formula, symmetry, system, functional, result, observed
HgZn3Se4, I-42m, -, DFT-PBEsol, calculated Eg^dir 0.550 eV, -
stannite-type Cu2ZnGeSe4, -, at 1 GPa, HSEsol, calculated Eg^dir 0.799 eV, "Cu2ZnGeSe4 (I-4) at ambient pressure: band gap 1.38 eV (powder, diffuse reflectance)"
ilmenite-type ZnSnO3, No. 148, +2.25% shear strain between [11-20] and [0001], B3LYP, calculated Eg^dir 3.664 eV; median of the optical transition energies 10.91 eV, "unstrained ZnSnO3 (R-3): optical gap 3.7 eV (at an unstated temperature, by optical absorption)"
SnPt2O6, C2/m, +4.5% shear strain between [001] and [010], HLE16, calculated Eg^dir 2.005 eV, -
CGa4Cl6O, No. 160, at 1 GPa, rVV10, calculated Eg^dir 2.545 eV, -
Na4UO5 (sodium uranium oxide), No. 87, +0.75% uniaxial strain along [001], DFT-r2SCAN, calculated Eg^dir 2.444 eV, -
kesterite-type MgCu2SnSe4, -, -, DFT-HSE06, calculated Eg^dir 0.986 eV, -
CsBiSSe, R3m, -1.6% biaxial strain in the (0001) plane, TASK, calculated Eg^dir 2.620 eV, -
Al6AsP5, Cm, +1% uniaxial strain along [001], DFT-r2SCAN, calculated Eg^dir 2.094 eV, -
Sn3HfSSe7, No. 8, +0.5% uniaxial strain along [010], DFT-HSE06, calculated Eg^dir 0.999 eV, -
LiSb3O4Br2, No. 38, on the lattice of LiSb3O4Cl2, DFT-r2SCAN, calculated Eg^dir 3.005 eV, -
stannite Cu2ZnSiTe4, No. 121, -, GW (G0W0@r2SCAN), calculated Eg^dir 1.024 eV, band gap 1.47 eV (tetragonal)
ZnBiNO, No. 129, at 12 GPa, DFT-HSE06, calculated Eg^dir 1.641 eV; median of the optical transition energies 5.538 eV, -
KTP-type RbTiPO5, -, at 10 GPa, DD-r2SCANH, calculated Eg^dir 6.147 eV, "RbTiPO5 (Pna21) at ambient pressure: optical gap 3.22 eV (along c, polarized transmission)"
rhombohedral double perovskite Ba2BiTaO6, -, +1.2% shear strain between [1-100] and [0001], HSE12, calculated Eg^dir 3.953 eV, "Ba2BiTaO6 (R-3): band gap 3.2 eV (film, 40 nm, optical absorption)"
BaAu2HfTe4 (barium gold hafnium telluride), No. 23, -, DFT-HSE06, calculated Eg^dir 1.967 eV, -